Calculated properties

With PBEsol, we obtain for GaAl2N3 (space group C222) (+1% biaxial strain in the (100) plane) an average volume per atom of 10.9 Å3/atom.
Calculations on ordered PbS0.5Se0.5 (space group R-3m, #166) ((0001) in-plane biaxial strain of -1.5%) with PBE yield a minimum optical phonon frequency ω_min at the Γ point (imaginary modes negative) of 31.15 cm⁻¹.
Calculations on Mg4Zn3O7 (space group R-3m, #166) (R-3m site ordering, fraction of unlike pairs = 29%) with MACE-MPA-0 (machine-learned potential) yield an E_rel (reference: R-3m ordering, 43% unlike pairs) of 2.207 meV per atom.
Calculations on La2FeScO6 (space group R-3, #148) with PBE (remark: not the ground state) yield an average volume per atom of 13.0 Å3/atom.
As measured, GaSb (F-43m) has a highest zone-centre phonon of 226 cm⁻¹ (by Raman scattering, on a bulk sample). With PBEsol, we obtain for wurtzite GaSb (space group P63mc) (-3% biaxial strain in the (10-10) plane) (remark: without LO-TO splitting) a top zone-centre optical mode of 235 cm⁻¹.
With r2SCAN, we obtain for MoSi2-type AlAu2 (space group I4/mmm) (remark: without LO-TO splitting) a top zone-centre optical mode of 194 cm⁻¹.
With PBEsol, we obtain for La3TiAl2O9 (space group P4/mmm, #123) a unit-cell edge length a of 3.830 Å, a c-axis length of 11.49 Å, a density of 6.527 g/cm^3, an average distance from each atom to its closest neighbor of 2.053 Å, a shortest Al nearest-neighbour distance of 1.867 Å and a longest Al bond length in the first coordination shell of 1.915 Å.
Calculations on SrZn2Si2 (space group P-3m1) with PET-OMat-S (machine-learned potential) (remark: without LO-TO splitting) yield a top zone-centre optical mode of 270 cm⁻¹.
With rSCAN, we obtain for CdFeO2 (space group Pmmm, #47) a computed electronic band gap of 0.00 eV.
With rev-vdW-DF2, we obtain for Na3BN2 (space group P21/c, #14) ((100) in-plane biaxial strain of -1.6%) an electron effective mass m* of 0.45 m₀.
Calculations on Si2N2O (space group Cmc21, #36) (+2% [001] uniaxial strain) with MS2 yield an electron effective mass m* of 0.45 m₀.
Experimentally, Mg (P63/mmc) has a volume of 23.24 Å³/atom (diffraction). With PET-OMat-S (machine-learned potential), we obtain for hcp Mg (space group P63/mmc, #194) an average volume per atom of 22.7 Å3/atom.
With LDA, we obtain for HfTi3AlN3 (space group P-3m1, #164) (-1% [0001] uniaxial strain) an average Poisson strain of 0.222 %.
Calculations on WTeMo2O12 (space group Cm, #8) ((001) in-plane biaxial strain of -1%) with optB88-vdW yield an average volume per atom of 14.2 Å3/atom.
With PBE, we obtain for ordered NaTa0.5Nb0.5O3 (space group P4mm, #99) a minimum optical phonon frequency ω_min at the Γ point (imaginary modes negative) of -111.2 cm⁻¹ and a ⟨ε_∞⟩ of 5.191.
Calculations on ordered Mg0.6Zn0.4O (space group R-3m, #166) (sheared by +2.25% between the [1-100] and [11-20] axes) with vdW-DF2 yield a computed electronic band gap of 2.29 eV.
With r2SCAN, we obtain for skutterudite LaOs4Sb12 a formation enthalpy of -0.26 eV per atom.
Calculations on delafossite AgTaN2 (space group R-3m) (+1% biaxial strain in the (11-20) plane) with PBEsol yield a direction-averaged hole mass m_h (harmonic mean) of 0.328 m₀.
With PBEsol, we obtain for cubic K3Bi a minimum optical phonon frequency ω_min at the Γ point (imaginary modes negative) of 55.28 cm⁻¹.
Calculations on SrCo5In (space group R-3m, #166) with PBE yield a largest on-site spin moment of 1.720 μB.
With WC, we obtain for BN (space group F-43m, #216) (P = 3 GPa) a direction-averaged hole mass m_h (harmonic mean) of 0.522 m₀.
With r2SCAN+rVV10, we obtain for ordered Sn0.5Ge0.5Se0.5Te0.5 (space group Pmc21, #26) ((100) in-plane biaxial strain of -2%) an average volume per atom of 27.1 Å3/atom.
With MACE-MPA-0 (machine-learned potential), we obtain for WRu (space group R-3m, #166) an average volume per atom of 15.1 Å3/atom.
Calculations on Ti3W3Ir2 (space group Pmm2, #25) with r2SCAN yield a longest Ti bond length in the first coordination shell of 3.092 Å.